{"compound": "BaCu2Te2", "space_group": "Pnma", "method": "r²SCAN", "density [g/cm³]": 6.67, "energy above competing phases [meV/atom]": 20, "cohesive energy [eV/atom]": 3.74}
{"compound": "Mg2Pt", "space_group": "Fddd", "method": "GGA-PBE", "volume [Å³ per atom]": 19}
{"compound": "Cs2PoF6", "space_group": "C2/m, #12", "method": "HSE", "formation energy [eV per atom]": -2.6}
{"compound": "NaSnSb", "space_group": "P63mc, #186", "method": "HSE", "formation energy [eV per atom]": -0.3}
{"compound": "Ba2ScPaO6", "space_group": "Fm-3m, #225", "method": "GGA-PBE", "density [g/cm³]": 6.73, "energy above competing phases [meV/atom]": -44, "cohesive energy [eV/atom]": 6.71}
{"compound": "rock-salt cobalt monoxide", "expt.": "highest zone-centre phonon 336 cm⁻¹ (at room temperature, by infrared reflectivity, on a single crystal)", "method": "PBE+U", "strongest infrared line [cm⁻¹]": 332, "strength of the strongest infrared line [km/mol per formula unit]": 787, "strength per volume of all the infrared lines [km/mol per Å³]": 61.93, "share of the strongest infrared line in the strength of all [%]": 64, "highest vibration at Γ, without the longitudinal shift [cm⁻¹]": 332}
{"compound": "cadmium metavanadate (CdV2O6)", "space_group": "Cmce, #64", "method": "r2SCAN+rVV10", "energy above competing phases [meV/atom]": 25}
{"compound": "Li15Y3Cu2", "space_group": "P4/mmm", "method": "r²SCAN", "density [g/cm³]": 1.93, "energy above competing phases [meV/atom]": 17, "cohesive energy [eV/atom]": 2.22, "states at Fermi level [per eV per atom]": 0.52}
{"compound": "LiEuTi2O6", "space_group": "R3", "method": "r²SCAN", "largest atomic moment [μB]": 5.94, "magnetisation [T]": 0.58, "lead of parallel spins over the best other order [meV per magnetic atom]": 1}
{"compound": "Rb3Sn2I9", "space_group": "P3m1, #156", "method": "r2SCAN+rVV10", "net magnetic moment [μB per atom]": 0.0}
{"compound": "ilmenite CoMnO3", "method": "r2SCANh", "band gap by r2SCANh [eV]": 1.76, "excess of the least direct gap over the band gap by r2SCANh [eV]": 0.03}
{"compound": "InNb(PO4)2", "space_group": "C2/m, #12", "method": "r²SCAN", "net magnetic moment [μB per atom]": 0.0}